DFT results

- rhombohedral BaCdF₄ (R3̄m): DFT-PBEsol bulk modulus K 79 GPa
- orthorhombic BaCuF₄ (Cmc2₁), -3% uniaxial strain parallel to [001]: DFT (LDA) (remark: doubtful: this method may have relaxed the cell to another structure than the given one) average DOS within approximately ±0.4 eV of the Fermi level 0.293 states/eV per atom, ΔE vs. the undeformed cell 3.373 meV atom⁻¹, uniaxial stress (tension positive) -3.011 GPa
- trigonal GaB₃N₃P (P3m1): r2SCAN+D3(BJ) E_form 0.05 eV atom⁻¹
- W2Nb3 (Fmmm): DFT (LDA) average DOS within approximately ±0.2 eV of the Fermi level 0.805 states/eV per atom
- orthorhombic NaCdAsO₄ (Pnma): DFT-PBE atomic volume 14.3 Å³ per atom; vs expt.: volume = 13.66 Å³/atom (293 K, diffraction)
- trigonal Cu₂InGaO₄ (P3̄m1), applied [11̄00]–[0001] shear of +1.12%: DFT-HSE06 theoretical energy band gap 1.87 eV
- orthorhombic AgCuMn₂P₂ (Pmm2): DFT (LDA) (remark: doubtful: it includes the strain energy of another functional's geometry) E_form -0.02 eV atom⁻¹
- orthorhombic Pt₃Cu₄Al₅ (Cmm2): DFT-PBE average DOS within approximately ±0.4 eV of the Fermi level 0.326 states/eV per atom
- orthorhombic Ba₂FeVO₆ (Pmm2): MACE-MPA-0 (machine-learned potential) atomic volume 13.5 Å³ per atom
- cubic Ba₃PbF₈ (Pm3̄m): rSCAN (remark: doubtful: it includes the strain energy of another functional's geometry) E_form -3.74 eV atom⁻¹
- trigonal Cu₂CdSnO₄ (P3̄m1), (0001) in-plane biaxial strain of +1.5%, no out-of-plane cell relaxation: PW91 average DOS within approximately ±0.2 eV of the Fermi level 0.596 states/eV per atom, maximum local spin moment 0.000 Bohr magnetons
- cubic Na₃SbSe₄: DFT-PBEsol birefringence n∥ − n⊥ relative to the optic axis 0.000